compound, space group, case, functional, remark, result, observed
zinc-blende ZnS, F-43m, -, PBE, -, shear modulus (Hill average) 33.28 GPa; Young's modulus (Hill average) 86.24 GPa; elastic constant C11 97.60 GPa; elastic constant C12 56.68 GPa; elastic constant C44 46.11 GPa, "shear modulus = 30.9 GPa (isotropic average of measured elastic constants), Young's modulus = 74.5 GPa (zinc blende), C11 = 102 GPa (cubic), C12 = 65.4 GPa (cubic, single crystal, 93 K), C44 = 46.1 GPa (at room temperature, on a single crystal)"
CuCo3, P-6m2, -, PET-OMat-S (machine-learned potential), without LO-TO splitting, highest zone-center phonon 277 cm-1, -
NaAsF₄, R3̄m, -, r2SCAN, doubtful, electron effective mass 1.84 m_e, -
La2NiAlO6, P4/mmm, -, PBEsol, -, lattice constant a 3.790 Å; lattice constant c 7.504 Å; density 7.081 g/cm³; mean distance to the nearest neighbour 2.035 Å, -
CaNi2Ge2, I4/mmm, on the lattice of CaNi2Si2, LAK, -, density of states within about 0.2 eV of the Fermi level 0.572 states/eV per atom, -
Ru₂BaSrO₆, Fm3̄m, -4.5% biaxial strain in the (001) plane, SevenNet-0 (machine-learned potential), -, volume 12.6 Å³/atom, -
Ru₂WNb₂Ta, P4mm, -, rev-vdW-DF2, -, density of states within about 0.2 eV of the Fermi level 0.850 states/eV per atom, -
CuCo, R3̄m, -, r2SCAN, -, density of states within about 0.2 eV of the Fermi level 0.532 states/eV per atom; mean Fermi velocity 5.326 10⁵ m/s; spin polarisation near the Fermi level -49.13 %; largest spin moment on one atom 1.850 μB, -